Simulation summary

Q: What does DFT (PBEsol) give for La4AlGa3 (Cm) (+2% biaxial strain in the (001) plane) (remark: without LO-TO splitting)?
A: The top zone-centre optical mode is 270 cm⁻¹.

Task: estimate the MACE-MPA-0 (machine-learned potential) result for Ga2 Pt2 Zn1 (P$\bar{3}$m1).
Answer: minimum optical phonon frequency ω$_{min}$ at the Γ point (imaginary modes negative) 77.10 cm⁻¹

Task: estimate the TPSS result for NiAs-type titanium monosulphide.
Answer: DOS within ~0.2 eV of E$_F$ 0.547 states/eV per atom and avg. Fermi velocity v$_F$ 2.666 10⁵ m/s

Task: estimate the hybrid DFT (HSE06) result for Au2InSi3 (P-4m2).
Answer: calculated band gap 0.0 eV

Task: estimate the DFT (r2SCAN) result for Cd1 Mg2 Se2 Te1 (Cmc2$_1$) (-1% uniaxial strain along [100]).
Answer: calculated minimum direct band gap 2.428 eV

Q: What does MS-B86bl give for Hf3WO8 (Immm) (remark: doubtful: it includes the strain energy of another functional's geometry)?
A: The formation energy from the elements is -2.8 eV atom⁻¹.

Experimentally, Cs2LiScCl6 (R-3m) at ambient pressure has a volume of 27.66 Å³/atom (diffraction).
Q: What does DFT (r2SCAN) give for Cs2LiScCl6 (Fm-3m) (at 1 GPa)?
A: The mean atomic volume is 26 Å³ per atom.

Q: What does DFT (PBEsol) give for Ti5Cu (Cmmm) (on the lattice of V5Cu)?
A: The DOS within ~0.2 eV of E$_F$ is 1.452 states/eV per atom.